First-principles data

Gd16Si7O36(AsO4) (P1), element: As
functional: r2SCAN meta-GGA
field gradient Vzz at As: -10.32 10²¹ V/m²
asymmetry η of the gradient at As: 0.30
quadrupole coupling of ⁷⁵As: 77.6 MHz
quadrupole resonance frequency of ⁷⁵As: 39.4 MHz

LaRu2AsN (Cmcm)
functional: r2SCAN meta-GGA
density: 8.83 g/cm³
energy above competing phases: 27 meV/atom
cohesive energy: 5.59 eV/atom
states at Fermi level: 0.48 per eV per atom

Sm2CdPdO6 (P21/c)
functional: r2SCAN meta-GGA
remark: 4f moments left out
net moment: 0.00 μB per atom

Li2PbTeO6 (Pnn2)
functional: HSE06 hybrid DFT
calculated least direct gap: 3.18 eV

matlockite-type BiOI
functional: the RPA on parting layers (on PBEsol's orbitals, with r²SCAN+D4's spacing and relaxation)
exfoliation energy by the RPA: 13.0 meV/Å²

W5O12F6 (P1)
functional: r²SCAN+rVV10
volume: 13.9 Å³ per atom

Na3TlLa3YSe8 (R-3m)
functional: r2SCAN meta-GGA
density: 5.06 g/cm³
energy above competing phases: 14 meV/atom
cohesive energy: 4.50 eV/atom

RbIn9As8Te2 (P42/mmc)
functional: HSE06 hybrid DFT
calculated least direct gap: 0.55 eV

HfZrTiSi4SbSe (Amm2)
functional: r2SCAN meta-GGA
shear modulus: 86 GPa
Young's modulus: 204 GPa

Ba2Sc8Ir5Cu3 (I4/mmm)
functional: r2SCAN meta-GGA
density: 7.80 g/cm³
energy above competing phases: 46 meV/atom
cohesive energy: 5.34 eV/atom
states at Fermi level: 0.52 per eV per atom

TaP (I41md), (103) surface
functional: r2SCAN meta-GGA
surface energy: 2.51 J/m²

TiWRe2 (Fm-3m)
functional: DFT (PBEsol)
volume: 14.9 Å³ per atom

wurtzite ZnS
functional: r²SCANh
calculated least direct gap: 3.45 eV
density: 4.13 g/cm³
energy above competing phases: -618 meV/atom
observed: band gap 3.91 eV (2H, 2 K, gap at Gamma), density 4.09 g/cm³ (wurtzite 2H, X-ray density)

Ni3Al2Si3 (R3m), (11-20) facet, spin polarization neglected
functional: r2SCAN meta-GGA
surface energy: 1.54 J/m²

CsTbMo2O8 (Pccm)
functional: r²SCAN+rVV10
energy of formation: -2.69 eV per atom

WS2 (P-62c)
functional: r²SCAN+D4
net moment: 0.00 μB per atom

GeAs (P-1)
functional: r2SCAN meta-GGA
calculated band gap: 1.55 eV
observed: GeAs (monoclinic layered, C2/m): band gap 0.8 eV (single crystal, 77 K, scanning tunnelling spectroscopy)

LiLu15Ti7WO40 (P1)
functional: r²SCANh
energy of formation: -3.53 eV per atom

RbCu2PaS4 (C2/m)
functional: HSE06 hybrid DFT
calculated least direct gap: 2.10 eV
calculated band gap with spin-orbit coupling: 1.73 eV

BiMg3Al5Te9 (P1)
functional: r²SCAN+rVV10
calculated band gap: 2.30 eV

CaPdSn2O6 (Cmmm)
functional: HSE06 hybrid DFT
calculated band gap: 1.94 eV

WC-type HfS
functional: r2SCAN meta-GGA
energy of formation: -1.69 eV per atom

Tl3HgRu4O14 (R-3m), neutral O vacancy defect, oxygen chemical potential at its upper limit
functional: r2SCAN meta-GGA
defect formation energy: 0.74 eV

CsErS2 (R-3m)
functional: r2SCAN meta-GGA
remark: 4f moments left out
net moment: 0.00 μB per atom

KAg2VO4 (I4/mcm)
functional: r²SCAN+rVV10
net moment: 0.00 μB per atom

BaCd4Al12Se9S12 (Fmm2)
functional: r2SCAN meta-GGA
volume: 24.7 Å³ per atom

Li2CuGe (P63/mmc)
functional: rev-vdW-DF2
net moment: 0.00 μB per atom

ordered Ta0.5Nb0.5W (Fm-3m), (110) facet
functional: r2SCAN meta-GGA
work function: 4.76 eV

Lu2Ge2O7 (P21)
functional: HSE06 hybrid DFT
calculated band gap: 4.48 eV

FeAu6HgBi4Sb12 (R-3)
functional: r2SCAN meta-GGA
shear modulus: 25 GPa
Young's modulus: 67 GPa

Rb2Ge2SiO7 (Cc)
functional: r²SCAN+rVV10
net moment: 0.00 μB per atom

NaSrPaZrO6 (R3)
functional: r2SCAN meta-GGA
energy of formation: -3.41 eV per atom